{"compound": "W2CSi", "space_group": "Imm2", "method": "PET-MAD-S 1.6 (machine-learned potential)", "remark": "without LO-TO splitting", "highest optical phonon frequency at Γ [1/cm]": 538}
{"compound": "Mg2Hg2Se3Te", "space_group": "No. 160", "system": "ε_biax = +1% in the (11-20) plane", "method": "PBEsol", "remark": "without LO-TO splitting", "highest optical phonon frequency at Γ [1/cm]": 298}
{"compound": "Al6P2AsSb3", "space_group": "No. 156", "method": "r2SCAN", "remark": "without LO-TO splitting", "highest optical phonon frequency at Γ [1/cm]": 440}
{"compound": "YNb2Ge2", "space_group": "No. 139", "method": "HSE06", "remark": "without LO-TO splitting", "highest optical phonon frequency at Γ [1/cm]": 282}
{"compound": "Na2HgS2", "space_group": "No. 139", "method": "LDA", "remark": "without LO-TO splitting", "highest optical phonon frequency at Γ [1/cm]": 389}
{"compound": "HfZr2Rh", "space_group": "No. 123", "method": "HISS", "remark": "without LO-TO splitting", "highest optical phonon frequency at Γ [1/cm]": 204}
{"compound": "wurtzite aluminum antimonide", "method": "r2SCAN", "remark": "without LO-TO splitting", "highest optical phonon frequency at Γ [1/cm]": 325, "experiment": "AlSb (F-43m): highest zone-centre phonon 319 cm⁻¹ (infrared reststrahlen reflectivity)"}
{"compound": "MgHf3C", "space_group": "No. 221", "method": "PBEsol", "remark": "without LO-TO splitting", "highest optical phonon frequency at Γ [1/cm]": 605}
{"compound": "Rb2CsIrCl6", "space_group": "No. 87", "method": "PET-MAD-S 1.6 (machine-learned potential)", "remark": "without LO-TO splitting", "highest optical phonon frequency at Γ [1/cm]": 329}
{"compound": "Cs2KLa3Te6", "space_group": "No. 12", "system": "in the Cs2KAc3Te6 lattice", "method": "PBEsol", "remark": "without LO-TO splitting", "highest optical phonon frequency at Γ [1/cm]": 131}
{"compound": "MgCd2WO6", "space_group": "No. 146", "method": "r2SCAN", "remark": "without LO-TO splitting", "highest optical phonon frequency at Γ [1/cm]": 818}
{"compound": "ZrPtCu2", "space_group": "No. 123", "method": "PBEsol", "remark": "without LO-TO splitting", "highest optical phonon frequency at Γ [1/cm]": 210}
{"compound": "ZnIn2HfO6", "space_group": "R3", "method": "r²SCAN+D3(BJ)", "remark": "without LO-TO splitting", "highest optical phonon frequency at Γ [1/cm]": 677}
{"compound": "tetragonal copper(I) tetraiodomercurate(II)", "system": "-1.5% axial strain in the [001] direction", "method": "PBEsol", "remark": "without LO-TO splitting", "highest optical phonon frequency at Γ [1/cm]": 148}
{"compound": "BeZn2S3", "space_group": "No. 44", "system": "at 6 GPa", "method": "r2SCAN", "remark": "without LO-TO splitting", "highest optical phonon frequency at Γ [1/cm]": 585}
{"compound": "MnHfF6", "space_group": "No. 225", "method": "PBEsol", "remark": "without LO-TO splitting", "highest optical phonon frequency at Γ [1/cm]": 641}
{"compound": "ordered Na1.5Li0.5Se", "space_group": "No. 115", "method": "MACE-MPA-0 (machine-learned potential)", "remark": "without LO-TO splitting", "highest optical phonon frequency at Γ [1/cm]": 257}
{"compound": "Ca2YAuO6", "space_group": "No. 225", "method": "optPBE-vdW", "remark": "without LO-TO splitting", "highest optical phonon frequency at Γ [1/cm]": 788}
{"compound": "ZnAg3", "space_group": "No. 221", "method": "PET-OMAD-S (machine-learned potential)", "remark": "without LO-TO splitting", "highest optical phonon frequency at Γ [1/cm]": 181}
{"compound": "BaSrPtZn", "space_group": "No. 160", "method": "PBEsol", "remark": "without LO-TO splitting", "highest optical phonon frequency at Γ [1/cm]": 182}
{"compound": "ScGaIn2S6", "space_group": "No. 6", "system": "in the ScGaBi2S6 lattice", "method": "PBEsol", "remark": "without LO-TO splitting", "highest optical phonon frequency at Γ [1/cm]": 391}
{"compound": "H2P2ZrO6", "space_group": "No. 164", "method": "LDA", "remark": "without LO-TO splitting", "highest optical phonon frequency at Γ [1/cm]": 2436}
{"compound": "NbRhNi", "space_group": "I4mm", "method": "PET-OMat-S (machine-learned potential)", "remark": "without LO-TO splitting", "highest optical phonon frequency at Γ [1/cm]": 216}
{"compound": "W3S8O", "space_group": "Cmmm", "method": "r2SCAN", "remark": "without LO-TO splitting", "highest optical phonon frequency at Γ [1/cm]": 507}
{"compound": "IrIn2", "space_group": "No. 189", "method": "PET-MAD-S 1.6 (machine-learned potential)", "remark": "without LO-TO splitting", "highest optical phonon frequency at Γ [1/cm]": 193}
{"compound": "NbWGe2Si2", "space_group": "No. 99", "method": "PBEsol", "remark": "without LO-TO splitting", "highest optical phonon frequency at Γ [1/cm]": 377}
{"compound": "ζ′-Au5Sn", "method": "PET-OMAD-S (machine-learned potential)", "remark": "without LO-TO splitting", "highest optical phonon frequency at Γ [1/cm]": 132}
{"compound": "ordered Sn0.25Ge0.625Si0.125", "space_group": "No. 156", "system": "-3% axial strain in the [0001] direction", "method": "PBEsol", "remark": "without LO-TO splitting", "highest optical phonon frequency at Γ [1/cm]": 384}
{"compound": "zirconia (ZrO2)", "space_group": "No. 137", "method": "PBEsol", "remark": "without LO-TO splitting", "highest optical phonon frequency at Γ [1/cm]": 641, "experiment": "highest zone-centre phonon 648 cm⁻¹ (tetragonal, powder, Raman spectroscopy)"}
{"compound": "CuPd2", "space_group": "No. 139", "method": "r2SCAN", "remark": "without LO-TO splitting", "highest optical phonon frequency at Γ [1/cm]": 223}
{"compound": "Ge7C", "space_group": "No. 38", "method": "PBEsol", "remark": "without LO-TO splitting", "highest optical phonon frequency at Γ [1/cm]": 525}
{"compound": "galena (lead sulfide)", "space_group": "No. 225", "system": "under uniaxial strain of +1% in the [110] direction, other dimensions fixed", "method": "PBEsol", "remark": "without LO-TO splitting", "highest optical phonon frequency at Γ [1/cm]": 63, "experiment": "unstrained PbS (Fm-3m): highest zone-centre phonon 65 cm⁻¹ (at 300 K)"}